DFT results

Within DFT-PBEsol, In3GaP4 (Cm) (on the lattice of In3GaAs4) (remark: doubtful: the gap is so narrow that the bands may be crossed or inverted) is found to have a calculated min. direct gap of 0.077 eV. Measurements on In0.75Ga0.25P (P63mc) find a band gap of 1.6 eV (nanostructure, 10 K, photoluminescence assigned to band-to-band emission).
Within PBEsol0, WMoS3Se (P3m1, trigonal) (-1.6% biaxial strain in the (0001) plane) is found to have a calculated min. direct gap of 2.595 eV.
Within revPBE, barium bromide (P-62m, hexagonal) (on the lattice of BaCl2) is found to have a calculated min. direct gap of 3.685 eV.
tetragonal scheelite NaO4I (at 12 GPa) was studied in HSE06@PBE, where its calculated min. direct gap equals 3.834 eV.
wurtzite lithium chloride was studied in DFT-PBE, where its calculated min. direct gap equals 6.056 eV. As measured, LiCl (Fm-3m) has a band gap of 9.4 eV.
Within HSE06@PBE, HfZrO4 (Pc) (+1.5% biaxial strain in the (010) plane) is found to have a calculated min. direct gap of 6.048 eV.
Within HSE06@PBE, InAl5P2As4 (Pmm2, orthorhombic) (-2.4% biaxial strain in the (010) plane) is found to have a calculated min. direct gap of 1.638 eV.
Within GW (G0W0 from PBE), Ga2AlP3 (P3m1, trigonal) is found to have a calculated min. direct gap of 2.675 eV.
Within DFT-r2SCAN, matlockite-type BaFCl (P4/nmm, tetragonal) is found to have a calculated min. direct gap of 5.956 eV.
calcium hydride bromide (P63/mmc, hexagonal) (on the lattice of CaHI) was studied in GW (G0W0 from PBE), where its calculated min. direct gap equals 5.981 eV.
Within DFT-HSE06, demicheleite-(Cl) (bismuth sulfochloride) is found to have a calculated min. direct gap of 2.667 eV. Experimentally, it has a band gap of 1.89 eV (SbSI type).
SbInS2Te (Imm2, orthorhombic) (on the lattice of SbGaS2Te) was studied in DFT-PBE (remark: doubtful: the gap is so narrow that the bands may be crossed or inverted), where its calculated min. direct gap equals 0.152 eV.
Within DFT-r2SCAN, MgZnSi2O6 (Pmc21, orthorhombic) is found to have a calculated min. direct gap of 5.186 eV.
Mo2Se3Te (P3m1, trigonal) (-1.6% biaxial strain in the (0001) plane) was studied in PBEsol0, where its calculated min. direct gap equals 2.383 eV. In the lab, Mo2Se3Te (alloy, P63/mmc) shows an optical gap of 1.42 eV (1 layer, photoluminescence peak).
tetragonal rutile tin dioxide (-3% uniaxial strain along [001]) was studied in PBE0@PBE, where its calculated min. direct gap equals 3.688 eV. Experiment gives unstrained SnO2 (rutile, P42/mnm) a band gap of 3.7 eV (0 K).
Within HSE06@PBE, aluminum nitride (P-6m2, hexagonal) is found to have a calculated min. direct gap of 2.816 eV. Experiment gives AlN (F-43m) a smallest direct gap of 5.93 eV (film, spectroscopic ellipsometry).
post-perovskite gallium oxide was studied in WC, where its calculated min. direct gap equals 1.435 eV. In the lab, Ga2O3 (β, C2/m) shows a smallest direct gap of 4.9 eV (ARPES).
Within DFT-PBE, La2YAl3O9 (Cmmm, orthorhombic) (at 12 GPa) is found to have a calculated min. direct gap of 3.557 eV.
Within HSE06@PBE, WMoSeTe3 (P3m1) (+1% biaxial strain in the (0001) plane, other dimensions held) (remark: doubtful: the step to a band edge, which was taken from another method's bands, may not hold here) is found to have a calculated min. direct gap of 1.177 eV.
PbTiO3 (Pm-3m) (on the lattice of PbHfO3) was studied in DFT-HSE06, where its calculated min. direct gap equals 2.837 eV.
Within DFT (LDA), In3GaSe2S2 (P3m1, trigonal) (-4.5% biaxial strain in the (0001) plane) is found to have a calculated min. direct gap of 1.049 eV.
Within DFT-PBEsol, Cs5ClBr4 (I4/m) is found to have a calculated min. direct gap of 4.384 eV.
Within HSE03, a nanosheet of tin selenide (-1% biaxial strain in its plane) (remark: doubtful: the k-points may have missed a band edge, or a crossing of bands) is found to have a calculated min. direct gap of 1.020 eV.
Within PBE0@PBE, HfSi2N4 (Cc) is found to have a calculated min. direct gap of 4.003 eV.